When tetragonal intermetallic Mn₂CuPdNi₂ [P4/mmm] (under 4 GPa) is calculated with SevenNet-l3i5 (machine-learned potential), the volume is 12.4 Å³ per atom.
We ran r²SCAN+rVV10+SOC on rhombohedral ZrTeHI [R3m] and found that its volume is 23.0 Å³ per atom.
We ran DFT-PBEsol on rhombohedral gallium aluminum phosphide (Ga₄AlP₅) [R3m] (under biaxial strain of +1.6% in the (0001) plane) and found that its volume is 20.7 Å³ per atom.
We ran PET-OMat-S (machine-learned potential) on monoclinic intermetallic Mn₄OsGa [C2/m] and found that its volume is 13.2 Å³ per atom.
When trigonal SiSn [P3m1] (under biaxial strain of -0.75% in the (0001) plane) is calculated with DFT-r2SCAN, the volume is 26.9 Å³ per atom.
We ran DFT-r2SCAN on TaCr2AlC2 [P63/mmc] and found that its volume is 11.8 Å³ per atom.
We ran DFT-PBEsol on trigonal barium calcium hafnium sulfide (Ba₃CaHf₂S₈) [P3̄m1] and found that its volume is 28.7 Å³ per atom.
When monoclinic C₄H₈N₂O₃ [P2₁] (under 1 GPa) is calculated with rVV10, the volume is 7.7 Å³ per atom. Experimentally, C4H8N2O3 (P21) at ambient pressure has a volume of 8.03 Å³/atom (90 K, diffraction).
We ran r²SCAN+D4 on fcc Rn and found that its volume is 67.4 Å³ per atom.
When Ba3As2S8 [P-3m1] (+0.75% biaxial strain in the (0001) plane) is calculated with PET-MAD-S 1.6+D3(BJ) (machine-learned potential), the volume is 26.8 Å³ per atom.
We ran DFT-PBEsol on Nb4ReMo [Cmmm] (at 1.5 GPa) and found that its volume is 16.4 Å³ per atom.
We ran DFT-r2SCAN on rhombohedral intermetallic Ag₂Zn₃Tl₃ [R32] and found that its volume is 20.8 Å³ per atom.
When rhombohedral intermetallic Sr₃Bi₂ [R3̄] is calculated with HSEsol, the volume is 39.0 Å³ per atom.
We ran SCAN+rVV10 on tetragonal ScAsS₄ [I4̄] and found that its volume is 24.8 Å³ per atom.
We ran DFT (LDA) on monoclinic C₃₄H₂₈N₄ [C2/m] and found that its volume is 8.6 Å³ per atom. When C34H28N4 (C2/m) is measured, the volume is 10.25 Å³/atom (296 K, diffraction).
We ran rev-vdW-DF2 on tetragonal potassium manganese arsenide (KMnAs) [P4/nmm] (remark: not the ground state) and found that its volume is 26.0 Å³ per atom.
When tetragonal intermetallic LaAu₂Li₂ [I4/mmm] (under biaxial strain of -1.6% in the (001) plane) is calculated with DFT-PBEsol, the volume is 20.2 Å³ per atom.
We ran CHGNet 0.3.0+D3(BJ) (machine-learned potential) on Hf2Ti2SnS10 [C2/m] (at 4 GPa) and found that its volume is 18.8 Å³ per atom.
We ran r²SCAN+D3(BJ) on FeWCl7 [P1] and found that its volume is 24.6 Å³ per atom.
When Hf3NbRh12 [Im-3m] (at 2 GPa) is calculated with DFT-PBEsol, the volume is 14.5 Å³ per atom.
We ran DFT-PBEsol on Ba2MnP2O8 [C2/m] (-0.8% biaxial strain in the (001) plane) and found that its volume is 16.0 Å³ per atom. In the lab, unstrained Ba2MnP2O8 (P21/c) shows a volume of 14.89 Å³/atom (diffraction).
When tetragonal nickel aluminum phosphide (Ni₁₂AlP₃) [P4/mmm] is calculated with DFT-HSE06, the volume is 10.4 Å³ per atom.
When SnH3Br [Cmc21] is calculated with PBEsol+D3(BJ), the volume is 17.0 Å³ per atom.
We ran r²SCAN-L on alpha-TiPt and found that its volume is 15.6 Å³ per atom. As measured, TiPt (Pm-3m) has a volume of 16.26 Å³/atom (diffraction).
We ran r²SCAN+rVV10 on rock-salt SnSe [Fm-3m] (started as Pmmn) and found that its volume is 26.8 Å³ per atom. As measured, it has a volume of 27.27 Å³/atom (diffraction).
When orthorhombic indium gallium aluminum nitride (In₂GaAlN₄) [Amm2] (ε_[100] = -1%, uniaxial) is calculated with DFT-r2SCAN, the volume is 13.0 Å³ per atom.
We ran DFT-PBEsol on triclinic K₂H₄CoTe₂O₁₀ [P1̄] (remark: doubtful) and found that its volume is 13.0 Å³ per atom.
When chalcopyrite MgSiP₂ [I4̄2d] (ε_[110] = -1.5%, uniaxial) is calculated with DFT-r2SCAN, the volume is 20.7 Å³ per atom. Measurements on unstrained MgSiP2 (I-42d) find a volume of 20.65 Å³/atom (diffraction).
We ran DFT-PBEsol on rhombohedral MgSnC₂N₄ [R3̄m] and found that its volume is 13.2 Å³ per atom.
We ran DFT-PBEsol on monoclinic intermetallic Fe₂Pt₂PdNi₂ [C2/m] and found that its volume is 12.8 Å³ per atom.
We ran DFT-r2SCAN on cubic calcium cobalt tungsten oxide (Ca₂CoWO₆) [Fm3̄m] and found that its volume is 11.8 Å³ per atom. In the lab, Ca2CoWO6 (P21/c) shows a volume of 11.67 Å³/atom (diffraction).
When monoclinic Cd₈S₆TeSe [Pm] is calculated with Stillinger-Weber (force field), the volume is 26.2 Å³ per atom.